BaCoO2 [P3121] | r²SCAN+U | volume 16.8 Å³/atom; vs experiment: volume = 16.62 Å³/atom (diffraction)